| compound | symmetry | theory | remark | ΔHf [eV/atom] | experiment |
|---|---|---|---|---|---|
| D88 Si3Zr5 | - | PBE | - | -0.83 | formation enthalpy -613 kJ/mol |
| orthorhombic BaF4Mg | Cmc21 | vdW-DF2 | - | -4.07 | - |
| orthorhombic BaEu2O5Zn | Pnma | revPBE+D3 | - | -2.51 | - |
| triclinic CsCuS6 | P-1 | BLYP | it relaxed far from the starting structure | -0.34 | - |
| monoclinic CsLaO12P4 | P21 | PBE | - | -2.47 | - |
| Tm2CdS4 | Fd-3m | r2SCAN+D4 | - | -1.98 | - |
| cubic As2Si | - | AM05 | - | -0.03 | As2Si (Pbam): formation enthalpy -11.1 kJ/mol, or -0.03835 eV/atom (298 K, direct synthesis drop calorimetry) |
| CsCl-type AgY | - | BEEF-vdW, with its ensemble's spread | - | -0.32 | formation enthalpy -53.6 kJ/mol |
| cubic HoIr | Pm-3m | r2SCAN0 | - | -1.10 | formation enthalpy -161 kJ/mol (298 K, high temperature calorimetry) |
| orthorhombic ClFeO | Pmmn | revPBE | it relaxed far from the starting structure | -0.97 | formation enthalpy -408.4 kJ/mol, or -1.411 eV/atom (rhombic, 298 K) |
| NdVO4 | I41/amd | SCAN | - | -3.29 | - |
| orthorhombic AuLa | Pnma | vdW-DF-cx | - | -0.81 | - |
| L10 FePt | P4/mmm | r2SCAN+D3 | - | -0.33 | formation enthalpy -45.9 kJ/mol (give or take 0.02) |
| CdSb-type AsZn | - | PBEsol | - | -0.11 | - |
| tetragonal O2Ru | P42/mnm | RPBE | - | -0.85 | formation enthalpy -305 kJ/mol |
| hexagonal C2SiTi3 | P63/mmc | rVV10 | - | -0.77 | - |
| orthorhombic La3Ni | Pnma | HSE06 | - | -0.18 | formation enthalpy -52.1 kJ/mol |
| monoclinic Ge2Na2S6Zn | Cc | BEEF-vdW | - | -0.75 | - |
| triclinic O11Pb2Se2V2 | P-1 | HSE06, corrected for spin-orbit coupling | - | -1.52 | - |
| α-Bi2O3 | - | PBE | - | -1.19 | formation enthalpy -570.7 kJ/mol (298 K, Kubaschewski thermochemical tables) |
| trigonal AgSe2Tl | P-31m | HSE06 | - | 0.12 | - |
| AlB2-type NbB2 | P6/mmm | PBEsol | - | -0.79 | formation enthalpy -251 kJ/mol (298 K) |
| hexagonal FeGe | P6/mmm | r2SCAN | - | 0.01 | - |
| ilmenite FeO3Ti | - | RPBE | - | -2.06 | formation enthalpy -1235.5 kJ/mol, or -2.5609 eV/atom (298 K) |
| rock-salt LaP | Fm-3m | vdW-DF-cx | - | -1.60 | formation enthalpy -72.2 kcal/mol (NaCl type) |
| C14 Fe2Sc | P63/mmc | PBE+D3 | - | -0.29 | - |
| spinel CuS4V2 | - | PBEsol | - | -0.83 | - |
| CrC6O6 | Pnma | revPBE | it relaxed far from the starting structure | -0.78 | - |
| triclinic NaP2S6Yb | P-1 | HSE06+D3 | - | -1.01 | - |
| half-Heusler MnPtSn | F-43m | PBEsol | - | -0.23 | - |
| monoclinic CoP2 | P21/c | HSEsol | - | -0.54 | - |
| NbSe3 | P21/m | r2SCAN0 | - | -0.83 | - |